Computed values

[MACE-MPA-0 (machine-learned potential)] Si2Ge in #194: average volume per atom = 16 Å³/atom
[GFN1-xTB (tight binding)] GeSi7 in #25, pressure: 4 GPa: theoretical lowest direct bandgap = 0.413 eV
[LDA] PdLiNaH4 in #119: theoretical band gap = 1.8 eV
[PBE] CaB6 in #221 (remark: without LO-TO splitting): highest-frequency Γ mode without LO–TO splitting = 1265 cm^-1 [expt.: highest zone-centre phonon 1291 cm⁻¹ (13 K, Raman scattering)]
[GFN1-xTB (tight binding)] B3N2P in P-6m2 (remark: doubtful: it relaxed to a cell whose proportions differ from the given one's by over 8%): electron band mass = 0.33 mₑ
[PBEsol] WN in P63mc: incompressibility = 321 GPa [expt.: WN (P-6m2): bulk modulus 383 GPa]
[PBEsol] Sn2GeSiO8 in C2, -1.5% uniaxial strain along [100]: longest center-to-vertex distance in the O coordination polyhedron = 1.968 angstrom
[GFN1-xTB (tight binding)] PbSi5C6 in P31m: electron band mass = 0.77 mₑ
[PBE+D3(BJ)] SnO in #36, pressure: 3 GPa: longest center-to-vertex distance in the O coordination polyhedron = 2.410 angstrom, relative volume variation = -8.073 %
[optB88-vdW] SnMgO3 in #221: Hill-averaged Poisson ratio = 0.281, polycrystalline longitudinal sound velocity = 7.049 km s⁻¹, transverse elastic wave velocity in the polycrystal = 3.892 km s⁻¹, Debye temperature from elastic constants = 547.5 K
[PBEsol] Sn3Ge3Si2 in #156, pressure: 6 GPa: average volume per atom = 24 Å³/atom
[r²SCAN] defect chalcopyrite Ga2CdSe4, +2% (110) biaxial strain, out-of-plane dimension fixed: electron band mass = 0.16 mₑ [expt.: unstrained Ga2CdSe4 (I-4): electron mass 0.14 m_e (single crystal, 13 K, analysis of measured exciton spectra)]
[PBEsol] GaAlO3 in R3c, +1% uniaxial strain along [1-100]: theoretical lowest direct bandgap = 3.935 eV [expt.: GaAlO3 (alloy, R-3c): band gap 6.45 eV (film, XPS energy-loss onset)]
[PET-OMat-S (machine-learned potential)] In2B2P3Sb in #38 (remark: doubtful: it relaxed to a cell whose proportions differ from the given one's by over 8%): ΔEf = 0.1 eV/atom
[PBEsol] Al2BiLaO6 in #155: lattice constant a = 5.356 angstrom, lattice parameter c = 13.00 angstrom, mass per unit volume = 7.681 g/cm3, average nearest-neighbor distance = 2.007 angstrom
[rSCAN] NbGe2Sb in P3m1: density of electronic states g(E) within roughly 0.4 eV on either side of the Fermi level = 0.473 states/eV per atom
[PET-OMAD-S (machine-learned potential)] AlGa3Sc4N8 in #6 (remark: without LO-TO splitting): highest-frequency Γ mode without LO–TO splitting = 708 cm^-1
[PET-OMat-S (machine-learned potential)] Nb3Hf in #123: average volume per atom = 19 Å³/atom
[PBE] NbMoRuCo in Pmmm, +2.4% biaxial strain in the (001) plane: average volume per atom = 15 Å³/atom
[r²SCAN] NiO in #225 (remark: not the ground state): largest on-site spin moment = 1.693 μ_B [expt.: ordered moment 1.8 μB (for Ni, neutron diffraction)]
[r²SCAN] VB in #225, -2.25% uniaxial deformation along [110]: DOS at EF = 0.227 states/eV per atom, average vF = 4.336 10⁵ m/s
[PET-MAD-S 1.6 (machine-learned potential)] AgKGeF6 in #216: average volume per atom = 16 Å³/atom
[PBE] HgCdSTe in #156: incompressibility = 40 GPa
[HSE06] Cu2Se in #224: theoretical lowest direct bandgap = 2.978 eV [expt.: Cu2Se (α, Fm-3m): band gap 1.25 eV]